Calculated properties

- PbGeC2 (P-4m2), +1% uniaxial strain along [110]: PET-OMat-S (machine-learned potential) V/N 15.3 Å3/atom
- GeBi3SbSe7 (P3m1): r2SCAN+rVV10 electron effective mass m* 0.16 m_e
- Ga2Al3PSb4 (R3m, No. 160): PBEsol calculated bandgap 0.00 eV
- LaAuAl3 (I4mm, No. 107): AM05 V/N 20.5 Å3/atom
- TaNbAsP (Pc, No. 7), -0.8% biaxial strain in the (010) plane: PBE strain energy per atom 3.049 meV atom⁻¹, avg. in-plane stress (+ = tension) -3.506 GPa
- PbSnSSe (P4/mmm), -1% uniaxial strain along [110]: PET-OMat-S (machine-learned potential) (remark: without LO-TO splitting) highest-frequency Γ mode without LO–TO splitting 94 cm⁻¹
- SiAl (Cmmm, No. 65), on the lattice of GeAl: PBEsol average nearest-neighbor distance 2.820 Å, ⟨d⟩ from the Si site to its 10 NNs 2.853 Å
- magnesium chromite (I4_1/amd, No. 141), +3% biaxial strain in the (001) plane: PBEsol directionally averaged hole effective mass (harmonic mean) 2.110 m_e, largest local spin magnetic moment μ_spin 2.689 μ_B, strain energy per atom 9.783 meV atom⁻¹, avg. in-plane stress (+ = tension) 5.004 GPa [experimental value: unstrained MgCr2O4 (I41/amd): ordered moment 2.08 μB (for Cr, neutron diffraction)]
- HfTiO4 (I-4m2), -1% uniaxial strain along [001]: PBEsol V/N 12.5 Å3/atom
- WMo3SSe7, nanosheet, -1% biaxial strain in its plane: WC (remark: doubtful) ionization potential 5.41 eV
- ZnGeSi2O7 (C2, No. 5): rigid-ion Morse (force field) (remark: without LO-TO splitting) highest-frequency Γ mode without LO–TO splitting 978 cm⁻¹
- CsMgBr3 (P63/mmc), on the lattice of CsCdBr3: PBE+D3(BJ) electron effective mass m* 0.32 m_e